Calculated properties

Be₂SiC₂ (P4₂/nmc, #137) by G₀W₀@r2SCAN → minimum direct G0W0 band gap (r2SCAN starting point) 2.18 eV, energy difference between the lowest direct and fundamental quasiparticle gaps (G₀W₀, r²SCAN starting point) 0.22 eV
kyanite-type Al₂GeO₅, start: r²SCAN by G₀W₀@r2SCAN → minimum direct G0W0 band gap (r2SCAN starting point) 7.55 eV, energy difference between the lowest direct and fundamental quasiparticle gaps (G₀W₀, r²SCAN starting point) 0.11 eV
InSe (indium selenide) (P-3m1, #164), start: r²SCAN by G₀W₀@r2SCAN → minimum direct G0W0 band gap (r2SCAN starting point) 1.26 eV, energy difference between the lowest direct and fundamental quasiparticle gaps (G₀W₀, r²SCAN starting point) 0.00 eV [experiment: InSe (rhombohedral, R3m): smallest direct gap = 1.35 eV]
α-SnSe (Pnma), start: r²SCAN by G₀W₀@r2SCAN → minimum direct G0W0 band gap (r2SCAN starting point) 1.55 eV, energy difference between the lowest direct and fundamental quasiparticle gaps (G₀W₀, r²SCAN starting point) 0.24 eV [experiment: smallest direct gap = 1.2 eV (orthorhombic, 300 K)]
Mg₂Si (magnesium silicide) (Fm-3m, #225), start: r²SCAN by G₀W₀@r2SCAN → minimum direct G0W0 band gap (r2SCAN starting point) 2.67 eV, energy difference between the lowest direct and fundamental quasiparticle gaps (G₀W₀, r²SCAN starting point) 1.90 eV [experiment: smallest direct gap = 2.17 eV (roughly, at 77 K, by reflectivity)]
PtSiS (P2₁3, #198), start: r²SCAN by G₀W₀@r2SCAN → minimum direct G0W0 band gap (r2SCAN starting point) 2.22 eV, energy difference between the lowest direct and fundamental quasiparticle gaps (G₀W₀, r²SCAN starting point) 0.24 eV
ThTe₂ (thorium telluride) (P-3m1, #164), start: r²SCAN by G₀W₀@r2SCAN → minimum direct G0W0 band gap (r2SCAN starting point) 2.51 eV, energy difference between the lowest direct and fundamental quasiparticle gaps (G₀W₀, r²SCAN starting point) 0.39 eV
LiSi₆N₄ (Cc, #9), start: r²SCAN by G₀W₀@r2SCAN → minimum direct G0W0 band gap (r2SCAN starting point) 2.66 eV, energy difference between the lowest direct and fundamental quasiparticle gaps (G₀W₀, r²SCAN starting point) 1.03 eV
Tl₂CaTe₂ (thallium calcium telluride) (P-3m1, #164), start: r²SCAN by G₀W₀@r2SCAN → minimum direct G0W0 band gap (r2SCAN starting point) 2.26 eV, energy difference between the lowest direct and fundamental quasiparticle gaps (G₀W₀, r²SCAN starting point) 1.11 eV
RbSnP (rubidium tin phosphide) (P6₃mc, #186), start: r²SCAN by G₀W₀@r2SCAN → minimum direct G0W0 band gap (r2SCAN starting point) 1.43 eV, energy difference between the lowest direct and fundamental quasiparticle gaps (G₀W₀, r²SCAN starting point) 0.00 eV
Sr₃SnH₂ (strontium tin hydride) (Cmcm, #63), start: r²SCAN by G₀W₀@r2SCAN → minimum direct G0W0 band gap (r2SCAN starting point) 0.86 eV, energy difference between the lowest direct and fundamental quasiparticle gaps (G₀W₀, r²SCAN starting point) 0.00 eV
Cs₂Pd₃Se₄ (cesium palladium selenide) (Fmmm, #69), start: r²SCAN by G₀W₀@r2SCAN → minimum direct G0W0 band gap (r2SCAN starting point) 2.17 eV, energy difference between the lowest direct and fundamental quasiparticle gaps (G₀W₀, r²SCAN starting point) 0.12 eV
Cs₃RbTlAl₃S₈ (Cc, #9), start: r²SCAN by G₀W₀@r2SCAN → minimum direct G0W0 band gap (r2SCAN starting point) 3.47 eV, energy difference between the lowest direct and fundamental quasiparticle gaps (G₀W₀, r²SCAN starting point) 0.04 eV
LiHgGaS3 (Cc), start: r²SCAN by G₀W₀@r2SCAN → minimum direct G0W0 band gap (r2SCAN starting point) 3.17 eV, energy difference between the lowest direct and fundamental quasiparticle gaps (G₀W₀, r²SCAN starting point) 0.00 eV
AgIrS2 (P21/m), start: r²SCAN by G₀W₀@r2SCAN → minimum direct G0W0 band gap (r2SCAN starting point) 1.81 eV, energy difference between the lowest direct and fundamental quasiparticle gaps (G₀W₀, r²SCAN starting point) 0.23 eV
Cs2TcO3F3 (P63mc), start: r²SCAN by G₀W₀@r2SCAN → minimum direct G0W0 band gap (r2SCAN starting point) 6.20 eV, energy difference between the lowest direct and fundamental quasiparticle gaps (G₀W₀, r²SCAN starting point) 0.00 eV